| crystal | symmetry | system | functional | remark | result | measured |
|---|---|---|---|---|---|---|
| (010)-oriented Ba3Pd2Cu2 surface | C2/m, monoclinic | 8.7 Å thick layer | HISS | - | near-Fermi-level density of states (DOS, window half-width ≈ 0.2 eV) 0.502 states/eV per atom | - |
| Rb2Zn2OS2 | C2/m, monoclinic | neutral interstitial sulfur, calculated in a cell of 28 atoms | GW (G0W0 from r2SCAN) | - | calculated largest eigenvalue gap in the neighborhood of the Fermi level 3.055 eV; calculated energy gap between occupied and unoccupied states 3.055 eV | - |
| (100)-oriented Ni2AuIn2 surface | P4/mbm, tetragonal | 6.9 Å thick layer | r²SCAN | - | calculated band gap 0.0 eV | - |
| CaLaPtSi | Pm, monoclinic | - | HSE06 | - | calculated band gap 0.0 eV | - |
| YAsS4 | P-1 | - | rev-vdW-DF2 | - | formation energy -1.0 eV atom⁻¹ | - |
| hcp Ag | P63/mmc | - | HISS | - | near-Fermi-level density of states (DOS, window half-width ≈ 0.4 eV) 0.230 states/eV per atom | - |
| ordered Mg0.5Cd0.5Se | Pmc21, orthorhombic | - | DD-r2SCANH | - | calculated largest eigenvalue gap in the neighborhood of the Fermi level 3.254 eV; calculated energy gap between occupied and unoccupied states 3.254 eV | - |
| CuTi2O5 | C2/c, monoclinic | neutral vacant copper site, 32-site supercell, all Δμ = 0 relative to the elemental phases | r2SCAN+rVV10 | doubtful: it includes the strain energy of another functional's geometry | formation enthalpy 2.9 eV | - |
| Mg2La2N2SO | Pm, monoclinic | - | r²SCAN | doubtful | harmonic mean of the directional hole effective masses 1.540 m₀ | - |
| ordered CsKTe0.5Se0.5 | Imma, orthorhombic | - | PBE0 | - | mean atomic volume 44 Å3/atom | - |
| MoPd4 | I4/m | neutral Pd vacancy, 30-atom cell | HSE06 | - | near-Fermi-level density of states (DOS, window half-width ≈ 0.4 eV) 0.584 states/eV per atom | - |
| YRhAu2 | I4/mmm, tetragonal | neutral interstitial rhodium, 36-site supercell, all Δμ = 0 relative to the elemental phases | r²SCAN | - | formation enthalpy 3.4 eV | - |
| Ca2RuRhO6 | C2/m | (110) surface, 8.9 Å film | HSE06 | doubtful | ionization potential 5.4 eV | - |
| Ca2PtAl3 | P63/mmc | neutral Pt vacancy, 36-atom cell, from the pure elements | HSE06 | doubtful: it includes the strain energy of another functional's geometry | formation enthalpy 4.6 eV | - |
| NiPO4 | I41md, tetragonal | - | SCAN0 | - | largest single-site spin moment (m_max) 1.166 μ_B | - |
| Rb4OBr2 | I4/mmm, tetragonal | - | MACE-MPA-0 (machine-learned potential) | - | mean atomic volume 38 Å3/atom | volume 36.52 Å³/atom (diffraction) |
| Ti5Pd | Cmmm | - | PET-OMAD-S (machine-learned potential) | - | formation energy -0.2 eV atom⁻¹ | - |
| Sc3SiS2 | Immm, orthorhombic | neutral silicon antisite on the sulfur site, 30-site supercell, all Δμ = 0 relative to the elemental phases | HSE06 | doubtful: it includes the strain energy of another functional's geometry | formation enthalpy 2.8 eV | - |
| Ba3RaTe4 | Pm-3m, cubic | - | r²SCAN | - | compression modulus 30 GPa | - |
| (10-10)-oriented SrTe surface | P63/mmc, hexagonal | 8.0 Å thick layer | HISS+SOC | doubtful: it includes the strain energy of another functional's geometry | surface energy γ 0.5 J/m^2 | - |
| MoCo2Pt | I-4m2 | (100) surface, 7.3 Å film | r²SCAN | - | near-Fermi-level density of states (DOS, window half-width ≈ 0.2 eV) 0.806 states/eV per atom; spin polarization around the Fermi energy -3.17 %; largest single-site spin moment (m_max) 1.959 μ_B | - |
| Co4Ga | I4/m, tetragonal | - | MACE-MPA-0 (machine-learned potential) | - | compression modulus 172 GPa | - |
| NbWS2Te2 | - | chlorine-on-sulfur substitution (next to 2 Nb and 1 W) in a sheet, 1/12 substitution | r2SCAN+SOC | doubtful: it includes the strain energy of another functional's geometry | ΔE_sub -0.1 eV | - |
| ordered Hf0.5Ti1.5Pd | P4mm, tetragonal | neutral hafnium antisite on the titanium site (site 1 of 3), calculated in a cell of 24 atoms | MS-B86bl | - | near-Fermi-level density of states (DOS, window half-width ≈ 0.4 eV) 0.700 states/eV per atom | - |